{"compound": "Cu2MgSiSe2Te2", "space_group": "Fmm2", "method": "GW (G0W0 from HSE06)", "calculated E_gap [eV]": 1.60}
{"compound": "V4FeW3", "space_group": "Im-3m, no. 229", "system": "+5.4% [110]/[001] shear strain", "method": "TASK", "calculated E_gap [eV]": 0.00}
{"compound": "SnSi4O9", "space_group": "C2, no. 5", "method": "r2SCAN+rVV10", "calculated E_gap [eV]": 3.65}
{"compound": "VTaNbC3", "space_group": "C2, no. 5", "method": "DFT-r2SCAN", "calculated E_gap [eV]": 0.00}
{"compound": "L12 CrPd3", "method": "rVV10+SOC", "remark": "not the ground state", "calculated E_gap [eV]": 0.00}
{"compound": "Cu2VS4", "space_group": "P-42m", "system": "+2.4% biaxial strain in the (001) plane", "method": "HSE06+D3(BJ)", "calculated E_gap [eV]": 0.00}
{"compound": "AuAlSSe", "space_group": "I2_12_12_1, no. 24", "method": "DFT-PBEsol", "calculated E_gap [eV]": 0.61}
{"compound": "CuGa3As2Te2", "space_group": "P-4m2, no. 115", "system": "(110)-plane biaxial strain: +1%", "method": "DFT-PBEsol", "calculated E_gap [eV]": 0.00}
{"compound": "Ni3FeAl4", "space_group": "P4/mmm", "method": "DFT-PBEsol", "calculated E_gap [eV]": 0.00}
{"compound": "MgPt6Ag", "space_group": "Fm-3m, no. 225", "method": "DFT-HSE06", "calculated E_gap [eV]": 0.00}
{"compound": "TiSn3S3Se5", "space_group": "P3m1, no. 156", "system": "-0.8% uniaxial deformation along [1-100]", "method": "HSE06+D3(BJ)", "remark": "doubtful: the cells may differ in a second way, such as a distortion that only some of them made, so their differences needn't come from the stated change", "calculated E_gap [eV]": 0.98}
{"compound": "Zr3Cu3SiGe2", "space_group": "P-62m, no. 189", "method": "DFT-r2SCAN", "calculated E_gap [eV]": 0.00}
{"compound": "L12 VRh3", "system": "+1.2% uniaxial deformation along [001]", "method": "MS1", "calculated E_gap [eV]": 0.00}
{"compound": "LiGaS2", "space_group": "I-42d, no. 122", "method": "B1WC", "calculated E_gap [eV]": 4.10, "experiment": "LiGaS2 (Pna21): band gap 4.15 eV"}
{"compound": "KInSe2", "space_group": "I-4m2, no. 119", "method": "AK13", "calculated E_gap [eV]": 2.32, "experiment": "KInSe2 (C2/c): band gap 2.71 eV (film, UV/visible spectroscopy)"}
{"compound": "CdAs2", "space_group": "I4_122, no. 98", "method": "DFT-PBEsol", "calculated E_gap [eV]": 0.26, "experiment": "band gap 1.0 eV (tetragonal)"}
{"compound": "CsKS", "space_group": "F-43m, no. 216", "method": "DFT-HSE06", "calculated E_gap [eV]": 2.92}
{"compound": "Ti4Fe", "space_group": "I4/m, no. 87", "system": "(001)-plane biaxial strain: -0.8%", "method": "DFT-PBEsol", "calculated E_gap [eV]": 0.00}
{"compound": "TaPd3Si2", "space_group": "P4/mmm, no. 123", "method": "HISS", "calculated E_gap [eV]": 0.00}
{"compound": "Mg4Se3S", "space_group": "Pm-3m, no. 221", "method": "HSE06@PBE", "calculated E_gap [eV]": 2.86}
{"compound": "Ru2Si3", "space_group": "P-3m1, no. 164", "method": "PBEsol+DMFT", "calculated E_gap [eV]": 0.00, "experiment": "Ru2Si3 (orthorhombic, Pbcn): band gap 1.04 eV (single crystal)"}
{"compound": "Ag2GaBSSe3", "space_group": "P1", "method": "DFT-HSE06", "calculated E_gap [eV]": 2.17}
{"compound": "NbO", "space_group": "Pm-3m, no. 221", "system": "under uniaxial strain of +1% in the [111] direction, other dimensions fixed", "method": "DFT-HSE06", "calculated E_gap [eV]": 0.00, "experiment": "unstrained NbO (Pm-3m): band gap 0 eV (a metal, no gap)"}
{"compound": "WMo2", "space_group": "P4/mmm, no. 123", "system": "constrained to the TaMo2 lattice", "method": "HISS", "calculated E_gap [eV]": 0.00}
{"compound": "AlB2N3", "space_group": "Cm, no. 8", "method": "DFT-HSE06", "calculated E_gap [eV]": 4.02}
{"compound": "TiPt6Pd", "space_group": "P4/mmm, no. 123", "system": "under 5 GPa pressure", "method": "DFT-HSE06", "calculated E_gap [eV]": 0.00}
{"compound": "TaSi4GeC4", "space_group": "Cm, no. 8", "method": "GFN1-xTB (tight binding)", "calculated E_gap [eV]": 0.00}
{"compound": "InGaNSb", "space_group": "P2_1/m, no. 11", "method": "DFT-HSE06", "calculated E_gap [eV]": 0.00}
{"compound": "L21 TiCu2Al", "system": "(110)-plane biaxial strain: +2%", "method": "HISS", "calculated E_gap [eV]": 0.00}
{"compound": "CsTlIn2Cl4", "space_group": "P2/m, no. 10", "method": "vdW-DF2", "calculated E_gap [eV]": 2.62}
{"compound": "Mg2Ge4Te3Se3", "space_group": "Cm, no. 8", "method": "DFT-r2SCAN", "calculated E_gap [eV]": 0.78}
{"compound": "ferroelectric LiNbO3", "space_group": "R3c, no. 161", "method": "GW (G0W0 from HSE06)", "calculated E_gap [eV]": 5.57, "experiment": "band gap 4.0 eV (approximate value)"}